Cd2Zn3S4Se in R3m, -3.6% biaxial strain in the (0001) plane, other dimensions held by Stillinger-Weber (force field) => ΔE vs. the undeformed cell 34.39 meV/atom, average of the two in-plane principal stresses (tension taken as positive) -7.259 GPa
Fe1 La4 Mn3 Si4 in Pmm2, #25 by PET-OMat-S (machine-learned potential) => bulk elastic modulus 21 GPa
Bi2 Ca1 Mg2 in P-3m1, #164 by LDA => calculated direct band gap 0.350 eV
Co2 Fe5 Ni3 in P2/m, #10, +2% uniaxial deformation along [010], cell otherwise fixed by PBEsol => ⟨dNN⟩ 2.477 Å, smallest first-neighbour distance of cobalt 2.478 Å, longest Co bond length in the first coordination shell 2.531 Å
schuetteite (Hg3SO6) in P3121, #152 by rev-vdW-DF2 => average electron effective mass 0.37 m₀
beta-bismuth monoiodide, biaxially strained by +3.6% in the (100) plane by r2SCAN+D3(BJ) => average electron effective mass 0.18 m₀; vs lab value: BiI (C2/m): electron mass = 0.15 m_e (2.6e+18 carriers per cm³, in the basal plane, Shubnikov-de Haas cyclotron mass)
Mo1 Se4 Ta1 in P-6m2, #187, under biaxial strain of -2.25% in the (0001) plane, other dimensions fixed by LDA+SOC => N(E) within ~0.2 eV of EF 0.423 states/eV per atom
B2 YRh, -1.5% strain applied along the [001] axis by revPBE => calculated bandgap energy 0.00 eV
Ge1 Sb4 Sn1 Te8, two-dimensional structure, +0.8% in-plane uniaxial strain perpendicular to the shortest lattice vector by PBE (remark: doubtful) => E_vac − E_CBM 4.95 eV
Mo1 O8 Pb2 W1 in I-4, #82, -1% strain applied along the [110] axis by PBEsol => volume 14.7 Å3/atom
N4 Nb3 Ta1 in C2, #5 by PBEsol (remark: doubtful: the k-points may have missed a band edge, or a crossing of bands) => average electron effective mass 0.48 m₀
Br5 Cr2 I1, two-dimensional structure, under an in-plane biaxial strain of -2% by PET-OMat-S (machine-learned potential) => ΔE vs. the undeformed cell 4.586 meV/atom, average in-plane stress (tensile positive) -0.825 N/m
cadmium pyroborate in P-1, #2 by PBEsol => volume 11.7 Å3/atom; vs lab value: volume = 11.68 Å³/atom (293 K, diffraction)
B2 NiAl in Pm-3m by PW91 => N(E) within ~0.2 eV of EF 0.421 states/eV per atom, mean Fermi velocity ⟨vF⟩ 6.984 10⁵ m/s
thorium brannerite (ThTi2O6) by r2SCAN => ΔEf -3.62 eV/atom; vs lab value: formation enthalpy = -3095 kJ/mol (brannerite, drop solution calorimetry)
Ge2 Si2 Ta1 Zr1 in C2, #5 by MACE-MPA-0 (machine-learned potential) => bulk elastic modulus 171 GPa
C1 Ru2 Te1 in Pmn21, #31, biaxially strained by -0.8% in the (001) plane by PBE => volume 15.6 Å3/atom
Hf1 N3 Ti1 Zr1 in P3m1, #156, biaxially strained by -1.5% in the (0001) plane by PW91 => N(E) within ~0.2 eV of EF 0.345 states/eV per atom
ilmenite-type manganese metastannate in R-3, #148 by LDA => net magnetization 0.00 μB per atom
Rb2MnTe2 in Ibam, -0.75% biaxial strain in the (001) plane by PBE => volume 40.5 Å3/atom; vs lab value: unstrained Rb2MnTe2 (Ibam): volume = 39.08 Å³/atom (diffraction)
Ir3MgN in Pm-3m by PET-OMat-S (machine-learned potential) => VRH shear modulus G 78.90 GPa, VRH-averaged elastic modulus E 212.5 GPa, single-crystal elastic constant C11 351.0 GPa, single-crystal elastic constant C12 171.2 GPa, single-crystal elastic constant C44 72.31 GPa, νH 0.347
C1 N1 Ta1 V1 in P31m, #157, +0.75% strain applied along the [11-20] axis by PBEsol => volume 9.9 Å3/atom
F4 K1 Mg1 Na1 in I4mm, #107, biaxially strained by -1.2% in the (001) plane by mBJ => calculated bandgap energy 10.78 eV
Al1 Ga1 In2 O6 in R3, #146, biaxially strained by +2% in the (0001) plane by SevenNet-0 (machine-learned potential) => volume 11.5 Å3/atom
Mg1 Ni14 Pr3 in R3m, #160 by PBE => ΔEf -0.28 eV/atom
AuAg2Sn in P-6m2 by WC => calculated bandgap energy 0.00 eV
Bi4 O1 Se5, two-dimensional structure by PBEsol (remark: doubtful) => E_vac − E_CBM 4.82 eV
cassiterite (tin dioxide), under biaxial strain of +2% in the (001) plane, other dimensions fixed by PBEsol => min. optical phonon freq. at Γ (imag. as negative) 127.5 cm-1
MgCdSn2Se4 in Cmmm, +1.6% uniaxial strain along [001], other dimensions held by PBE => ⟨dNN⟩ 2.906 Å, smallest first-neighbour distance of magnesium 2.854 Å, longest Mg bond length in the first coordination shell 2.912 Å
Ba1 Sb2 in C2/m, #12 by PBE => calculated bandgap energy 0.00 eV
Ge1 N4 Si1 Ti1 in Cm, #8 by PET-OMat-S+D3(BJ) (machine-learned potential) => volume 9.8 Å3/atom
Hg3 Mg3 Se2 Te4 in P3m1, #156 by LDA (remark: doubtful: the gap is so narrow that the bands may be crossed or inverted) => calculated direct band gap 0.089 eV